formula; space group; system; expt.; method; remark; result
orthorhombic Y4Co3Ga; #25; -; -; r2SCAN; -; total magnetic moment per atom 0.23 μB/atom
tetragonal LaAuO; #129; substitutional Ni impurity at the Au site, 1 in 16; -; r2SCAN; -; "a 4.052 Å; unit-cell edge length c 7.554 Å; mean dopant–neighbour distance over the 9 closest atoms 3.207 Å; relative change in volume per atom -0.019 %"
hexagonal Zn2Mo3O8; #186; -; a = 5.776 Å (synchrotron powder diffraction); HSE06; doubtful: this method may have relaxed the cell to another structure than the given one; "a 5.720 Å; unit-cell edge length c 10.48 Å"
CdAl4Sb4S; R3m; (11-20) surface, 6.5 Å film; -; WC; -; IP 4.94 eV
monoclinic Cd8S5Te3; #8; neutral S vacancy (site 2 of 5), 32-atom cell; -; HSE06; -; "calculated maximum gap around the Fermi energy 1.178 eV; calculated energy separation between the highest filled and lowest empty states 1.178 eV"
MnNi2Zn; Fm-3m; neutral Zn vacancy, 32-atom cell; -; r2SCAN; -; "average outward relaxation of the first-neighbor shell around the defect -0.066 Å; maximum atomic displacement in the host lattice 0.066 Å"
tetragonal Pt9AlSn2; #123; -; -; r2SCAN; -; density of electronic states g(E) within roughly 0.4 eV on either side of the Fermi level 0.394 states/eV per atom
orthorhombic Cu3NiTe2Se2; #35; -; -; MACE-MPA-0 (machine-learned potential); -; B0 19 GPa
Ti2NbGe6; C222; (001) surface, 13.5 Å film; -; PBEsol; -; surface energy 1.81 J m-2
tetragonal ZrVAg; #129; substitutional Mo impurity at the vanadium site, 1 in 8; -; HSE06; -; density of electronic states g(E) within roughly 0.4 eV on either side of the Fermi level 0.635 states/eV per atom
hexagonal PbS; #194; -; PbS (Fm-3m): volume = 25.91 Å³/atom (150 K, diffraction); LDA; -; atomic volume 25.8 Å³ per atom
monoclinic Rb2LaInO4; #10; -; -; HSE06; -; atomic volume 17.6 Å³ per atom